Calculated properties

barium oxide (P6₃/m) / PBEsol / volume 30.9 Å³/atom
In5C3N (P63mc) / PBEsol / volume 16.5 Å³/atom
cubic perovskite BaNbO3 (Pm-3m) / LDA / volume 13.2 Å³/atom; vs measured: volume = 13.18 Å³/atom (diffraction)
NbWSnP (niobium tungsten tin phosphide) (Imm2) / LDA / volume 17.2 Å³/atom
θ-manganese mononitride, [110] axis strained uniaxially by -3% / PBEsol / volume 8.4 Å³/atom
Mn2VO4 (C2/m) / PBEsol (remark: not the ground state) / volume 11.8 Å³/atom
gallium niobate (F4̄3m) / optB86b-vdW / volume 25.3 Å³/atom; vs measured: GaNbO4 (C2): volume = 12.59 Å³/atom (diffraction)
Nb₅Fe intermetallic (P4/mmm), (001) biaxial strain, ε = +0.8% / HISS / volume 17.3 Å³/atom
AgAuAl₂O₄ (silver gold aluminum oxide) (P3̄m1), m/n superlattice, m = 2, n = 2 / PBEsol / volume 11.0 Å³/atom
zinc telluride (P6₄22), [0001] axis strained uniaxially by +2.25% / WC / volume 25.2 Å³/atom; vs measured: unstrained ZnTe (F-43m): volume = 28.08 Å³/atom (diffraction)
Cs1 Mg1 N3 O6 (R3) / PBEsol / volume 13.4 Å³/atom
MgCu2Sn (P4/mmm) / LDA / volume 15.3 Å³/atom
Al1 As2 Ba1 O8 (P3̄m1) / MACE-MPA-0 (machine-learned potential) / volume 15.7 Å³/atom
Y₃AuZn₂ intermetallic (P3̄m1) / r²SCAN / volume 22.8 Å³/atom
Zn₃PtSn₈ intermetallic (Pm3̄m) / r2SCAN+SOC / volume 24.3 Å³/atom
ordered Cs₀.₅Li₀.₅I (P4/nmm) / GAM / volume 45.2 Å³/atom
ordered In₀.₂₅Ga₀.₂₅Al₀.₅N (P4̄2m) / N12 / volume 11.6 Å³/atom
Ca₆HfO₈ (calcium hafnium oxide) (Fm3̄m) / HSE06 / volume 14.5 Å³/atom
Br5 H2 In1 (P1) / rVV10 / volume 27.8 Å³/atom
AgZn₂GaTe₄ (silver zinc gallium telluride) (I4̄2m) / PBEsol / volume 28.8 Å³/atom
RbNbTe₂ (rubidium niobium telluride) (P6̄m2) / PBEsol / volume 28.4 Å³/atom
LaGd₂Pb₉ intermetallic (P3̄m1) / SevenNet-l3i5 (machine-learned potential) / volume 30.1 Å³/atom
MgZr₃ intermetallic (I4/mmm) / PBEsol / volume 21.6 Å³/atom
ordered GaSi₀.₂₅Ge₀.₇₅P (Cm) / HSE06 / volume 21.0 Å³/atom